Simulation summary

Compound & Space group & measured & Theory & Remark & Result \\
\hline
D88 Si3Ti5 & - & - & DFT (PBE) & - & net magnetization 0.00 μ_B/atom \\
BrEu4HN2 & R-3m, #166 & - & DFT (r2SCAN) & the magnetic order is undecided & net magnetization 3.50 μ_B/atom \\
Cs2P3 & Fmmm & volume = 35.29 Å³/atom (diffraction) & r²SCAN+rVV10 & - & volume 35.0 Å3/atom \\
Cl3NaSc & Fddd, #70 & - & DFT (r2SCAN) & - & largest altermagnetic splitting between spin-up and spin-down bands 0.28 eV; average altermagnetic (AM) splitting of opposite-spin bands 0.072 eV; altermagnetic (AM) stabilisation energy ΔE = min(E_non-AM) − min(EAM) 1.4 meV per magnetic atom \\
CuNiO5S & C2/c, #15 & - & DFT (r2SCAN) & - & maximum local magnetic moment 1.65 μ_B; net magnetization 0.00 T; energy gain of the FM state over the most stable alternative spin configuration -11 meV per magnetic atom \\
Li3Ni2F9 & P1 & - & r²SCAN+U & - & net magnetization 0.14 μ_B/atom \\
GeIrY & P63/mmc, #194 & - & DFT (PBE) & - & net magnetization 0.00 μ_B/atom \\
Na2Cu2TeO6 & C2/m & volume = 12.23 Å³/atom (200 K, diffraction) & DFT (PBE) & - & volume 13.0 Å3/atom \\